Calculated properties

HfTiMo<sub>2</sub>CN<sub>3</sub> in P3m1, trigonal, uniaxial strain ε = +1.2% along [1-100] by PBE → electronic DOS in a window of about ±0.2 eV centered on the Fermi energy 0.688 states/eV per atom, elastic strain energy 1.450 meV atom⁻¹, uniaxial stress σ (positive in tension) 3.663 GPa
NiSi2 in Fm-3m by rVV10 → electronic DOS in a window of about ±0.2 eV centered on the Fermi energy 0.308 states/eV per atom, mean carrier speed at the Fermi energy 7.097 10⁵ m/s, polycrystalline shear modulus in the Voigt-Reuss-Hill approximation 42.99 GPa, isotropic Young's modulus in the Voigt–Reuss–Hill (VRH) scheme 116.6 GPa, elastic stiffness constant C<sub>11</sub> 166.2 GPa, elastic stiffness constant C<sub>12</sub> 118.7 GPa
B2 rhodium aluminide in Pm-3m, cubic, at 6 GPa by PBE → electronic DOS in a window of about ±0.2 eV centered on the Fermi energy 0.271 states/eV per atom, mean carrier speed at the Fermi energy 5.724 10⁵ m/s
2H-YCuO<sub>2</sub> in P6<sub>3</sub>/mmc, hexagonal, at 12 GPa by r²SCAN+rVV10 (remark: doubtful) → m<sub>h</sub>* (harmonic average over directions) 4.610 m0
Ta<sub>2</sub>Nb<sub>2</sub>CN<sub>3</sub> in P3m1, trigonal, (0001) in-plane biaxial strain of +1.5%, no out-of-plane cell relaxation by PBE → average nearest-neighbor distance 2.221 Å, minimum first-shell coordination distance d<sub>min</sub> of Ta 2.209 Å, largest Ta–ligand distance in the first coordination shell 2.281 Å
lead titanium tin oxide PbTi<sub>2</sub>SnO<sub>6</sub> in P4/mmm, tetragonal by LAK (remark: doubtful: it includes the strain energy of another functional's geometry) → ΔE<sub>f</sub> -2.5 eV/atom
L12 Ni3Fe in Pm-3m by PBE → elastic stiffness constant C<sub>44</sub> 131.5 GPa, highest spin moment of any atom 2.911 Bohr magnetons [experimental value: C44 = 123 GPa (rectangular parallelepiped resonance), ordered moment = 2.97 μB (for Fe, neutron diffraction)]
alpha-quartz germanium(IV) oxide by rigid-ion Morse (force field) → energy relative to the rutile phase 32.71 meV atom⁻¹
Pb<sub>2</sub>Sn<sub>2</sub>SeTe<sub>3</sub> in Pmmm, orthorhombic by r2SCAN → volume 32 Å³/atom
titanium niobium nitride TiNbN<sub>2</sub> in P4/mmm, tetragonal by rVV10 → electronic DOS in a window of about ±0.2 eV centered on the Fermi energy 0.500 states/eV per atom, mean carrier speed at the Fermi energy 7.370 10⁵ m/s
indium gallium aluminum sulfide In<sub>2</sub>GaAlS<sub>6</sub> in R3, rhombohedral, R3 chemical order, 50% hetero-pairs by PBEsol → ΔE<sub>f</sub> -0.7 eV/atom
15R-zinc monosulfide in R3m, rhombohedral, shear strain of +1.12% between the [1-100] and [0001] directions by BLYP → conduction-band effective mass 0.16 m0 [experimental value: unstrained ZnS (phase not stated): electron mass = 0.28 m_e (300 K)]
CuS (copper(II) sulphide) in P4<sub>2</sub>/mmc, tetragonal, uniaxial strain ε = +3% along [110] by r²SCAN+D4 → electronic DOS in a window of about ±0.2 eV centered on the Fermi energy 0.382 states/eV per atom, mean carrier speed at the Fermi energy 6.327 10⁵ m/s, elastic strain energy -0.158 meV atom⁻¹, uniaxial stress σ (positive in tension) -0.079 GPa
NbZrS<sub>2</sub>Te<sub>2</sub>, two-dimensional structure, both in-plane lattice constants changed by -2.4% by PBEsol → work function Φ 4.7 eV
barium cadmium mercury telluride Ba<sub>2</sub>CdHgTe<sub>4</sub> in Pmn2<sub>1</sub>, orthorhombic by HSE06@PBE → calculated minimum direct energy gap 1.625 eV
intermetallic AuPd<sub>4</sub>In<sub>3</sub> in P-6m2, hexagonal, at 5 GPa by r2SCAN → electronic DOS in a window of about ±0.2 eV centered on the Fermi energy 0.573 states/eV per atom